First-principles data

hexagonal Cu₃Sn (space group P6₃/mmc) by DFT (r2SCAN) -> density of states within about 0.4 eV of the Fermi level 0.268 states/eV per atom
tetragonal Cd₂MgSe₃(100) surface (space group I4̄m2), 10.7 Å thick by DFT (r2SCAN) -> ionization potential 6.11 eV
tetragonal Fe₂Ge₂La(100) surface (space group I4/mmm), 8.2 Å thick by optB88-vdW (remark: doubtful) -> work function 4.32 eV
fcc Au(111) surface, 9.3 Å thick by DFT (PBE) -> work function 5.29 eV [experiment: work function 5.31 eV (fcc, (111) face)]
IIn, (010) thin film, around 12 angstroms thick, outermost indium swapped out for potassium by DFT (r2SCAN) -> ionization potential 3.41 eV
rhombohedral ordered Zr₀.₅Ti₀.₅N(101̄0) surface (space group R3̄m), 3.6 Å thick by DFT (PBE) -> density of states within about 0.2 eV of the Fermi level 0.660 states/eV per atom
hexagonal CdTe(101̄0) surface, 16.2 Å thick by DFT (LDA) -> calculated smallest direct gap 0.884 eV [experiment: CdTe (P63mc): band gap 1.47 eV (film, UV-Vis absorption)]
rhombohedral AsBrNaY(112̄0) surface (space group R3m), 4.1 Å thick by HSE06@PBE -> electron affinity 2.45 eV
cubic LuNi₄Sn (space group F4̄3m), Lu(Ni)⁰, 24-atom supercell, referenced to the pure elements by PET-OMat-S (machine-learned potential) -> defect formation energy 1.16 eV
rhombohedral CrFeO₃ (space group R3̄) by DFT (PBE) -> calculated gap between filled and empty levels 0.094 eV
hexagonal Fe₂P, Ni(Fe) (15-fold site), Ni doping level: 5.56% by DFT (PBEsol) -> density of states within about 0.4 eV of the Fermi level 0.941 states/eV per atom, spin polarisation near the Fermi level -37.30 %, net spin moment of the cell 23.2 μB, largest spin moment on one atom 2.106 μB
orthorhombic ordered Sc₀.₆Al₀.₄N (space group Immm) by DFT (PBE) (remark: without LO-TO splitting) -> top optical phonon 692 cm⁻¹
Cd5STe4 (space group R3m), (11-20) surface, 9.2 Å film by DFT (r2SCAN) (remark: doubtful: it includes the strain energy of another functional's geometry) -> surface energy 0.24 J/m²
YSc2InN4 (space group I4/mmm), Pb substituting for Sc, 1 in 8 by r2SCAN+rVV10 (remark: doubtful: it includes the strain energy of another functional's geometry) -> substitution energy 6.62 eV
monoclinic Cd₂O₆Sn₃Zn (space group Cm) by DFT (PBE) -> volume 18.8 Å³ per atom
triclinic F₈Ge₂PbSn (space group P1) by r2SCAN+rVV10 -> energy of formation -2.37 eV per atom